## SrHfSe3 (strontium hafnium selenide) (Amm2, No. 38), lattice parameters set to BaHfSe3 values
r²SCAN results
mean nearest-neighbor separation: 2.694 Å
average of the 12 shortest interatomic distances from the Sr site: 3.716 Å

## SrZnYTaO6 (F-43m, No. 216)
SCAN results
hole effective mass mh* harmonically averaged over directions: 0.697 m0

## ordered Cd0.2Hg0.4Zn0.4Se (R3m, No. 160)
Stillinger-Weber (force field) results
bulk modulus B: 58 GPa

## Ta2Ru4CoNi (P4/mmm, No. 123), -1% axial strain in the [001] direction
r²SCAN results
mean ε_trans: 0.417 %

## KIrS2 (P-3m1, No. 164)
r2SCAN+D3(BJ) results
remark: without LO-TO splitting
highest Γ-point phonon frequency: 352 cm^-1

## Sr5Bi2OSe (P4/mmm, No. 123)
r²SCAN results
ΘD (elastic): 233.3 K

## AuAgPd2In2 (P3m1, No. 156), +1% (0001) biaxial strain
PET-OMat-S (machine-learned potential) results
V/N: 18 Å3/atom

## CAuClSe (Cmcm), -1% biaxial strain in the (010) plane
r2SCAN+D3(BJ) results
remark: doubtful
electron band mass: 0.90 m0

## Ga3Se2S (P3m1, No. 156), +0.75% (0001) biaxial strain
rev-vdW-DF2 results
V/N: 24 Å3/atom

## antifluorite potassium oxide (Fm-3m, No. 225)
r²SCAN results
V/N: 21 Å3/atom
measured: volume = 22.22 Å³/atom (diffraction)

## Au6In2Bi (C2/m, No. 12)
r²SCAN results
E_form: -0.1 eV per atom

## D019 WCo3 (P6_3/mmc, No. 194), under biaxial strain of +1.6% in the (10-10) plane, other dimensions fixed
HSE06 results
net magnetic moment μ: 0.8 μB/atom

## C20H12N4S4 (C2/c, No. 15)
GW (G0W0 from r2SCAN) results
computed direct gap Eg,dir: 2.699 eV

## AgBC4PN3 (R3m, No. 160), -1.2% axial strain in the [11-20] direction
PBE0-1/3 results
computed direct gap Eg,dir: 6.579 eV

## ordered Si0.375Ge0.625O2 (P1, No. 1), under 1.5 GPa pressure
vdW-DF2 results
electron band mass: 0.45 m0

## LaSc3O6 (Imm2, No. 44)
SCAN results
remark: doubtful: it includes the strain energy of another functional's geometry
E_form: -3.8 eV per atom

## Al4SnSiTe2 (I-4), -1% biaxial strain in the (001) plane
SOGGA11-X results
computed direct gap Eg,dir: 3.145 eV

## MnFeCo3Ni2Pd (P-1, No. 2)
r²SCAN results
density of electronic states g(E) within roughly 0.4 eV on either side of the Fermi level: 0.657 states/eV per atom
spin polarization near EF: -56.68 %
largest local spin magnetic moment μ_spin: 3.662 Bohr magnetons

## ordered Cs2RbSb0.5P0.5 (P-6m2, No. 187)
HSE06 results
E_form: -0.3 eV per atom

## MnFePtCo (Imm2, No. 44), -1.2% axial strain in the [100] direction
SevenNet-l3i5 (machine-learned potential) results
V/N: 12 Å3/atom

## Ni3Fe (Pmmn)
r²SCAN results
density of electronic states g(E) within roughly 0.2 eV on either side of the Fermi level: 0.678 states/eV per atom
spin polarization near EF: -63.18 %
largest local spin magnetic moment μ_spin: 3.075 Bohr magnetons
measured: Ni3Fe (Cu3Au type (L1_2), Pm-3m): ordered moment = 2.97 μB (for Fe, 298 K, neutron diffraction and magnetization)

## double perovskite Ca2LaTaO6
MACE-MPA-0 (machine-learned potential) results
bulk modulus B: 126 GPa

## NpS (Fm-3m)
r²SCAN results
density of electronic states g(E) within roughly 0.2 eV on either side of the Fermi level: 1.773 states/eV per atom
average vF: 1.736 10⁵ m/s
spin polarization near EF: 68.00 %
largest local spin magnetic moment μ_spin: 3.858 Bohr magnetons
measured: ordered moment = 0.9 μB (for Np)

## ordered Cd0.6Hg0.4S (Imm2, No. 44)
LDA results
hole effective mass mh* harmonically averaged over directions: 0.158 m0